First-principles data

demicheleite-(Br) (BiSBr), -3% biaxial strain in the (100) plane
functional: PET-OMat-S+D3(BJ) (machine-learned potential)
V/N: 26 Å^3/atom
experimental value: unstrained BiSBr (Pnma): volume = 26.00 Å³/atom (diffraction)